First-principles data

We ran DFT-PBE on zincblende BN and found that its theoretical minimum direct band gap is 8.800 eV. In the lab, BN (hexagonal (layered), P63/mmc) shows a smallest direct gap of 6.42 eV (film, 300 K, photocurrent excitation spectroscopy).

When Ge7SeTe6 (No. 146) is calculated with HSE06@PBE, the theoretical minimum direct band gap is 1.098 eV.

When InGa2Al3N6 (No. 156) (-2.4% biaxial strain in the (11-20) plane, other dimensions held) is calculated with HSE06@PBE, the theoretical minimum direct band gap is 2.372 eV.

When BeCd3O4 (I-42m) is calculated with AM05, the theoretical minimum direct band gap is 0.377 eV.

We ran DFT-HSE06 on LaYAl2O6 (I-42m) (-4.5% uniaxial strain along [001], other dimensions held) and found that its theoretical minimum direct band gap is 5.491 eV.

When an ultrathin sheet of WPCl is calculated with WC, the theoretical minimum direct band gap is 0.857 eV.

We ran DFT-HSE06 on berlinite AlPO4 (No. 154) (at 10 GPa) and found that its theoretical minimum direct band gap is 8.047 eV.

We ran DFT-PBEsol on ordered MgS0.8Se0.2 (No. 160) and found that its theoretical minimum direct band gap is 2.609 eV.